DFT-r2SCAN predicts that Cu₉K₂S₆ in Pm has an energy of formation of -0.45 eV per atom.

DFT-PBE predicts that gamma-AlTi has an energy of formation of -0.41 eV per atom. Experiment gives it a formation enthalpy of -72.7 kJ/mol, or -0.377 eV per atom.